Simulation summary

* GaAl$_{3}$O$_{6}$ (R3, no. 146), +6.75% shear strain between [1-100] and [11-20]: HSE06 calculated smallest direct gap 6.253 eV; vs experiment: GaAl3O6 (alloy, R-3c): band gap 7.88 eV (film, XPS energy-loss onset)